How well do first-principles methods describe ZrCl2 (R3m)?

Volume: calculated: PBE 25.29 Å³/atom | measured: 21.33 Å³/atom (diffraction)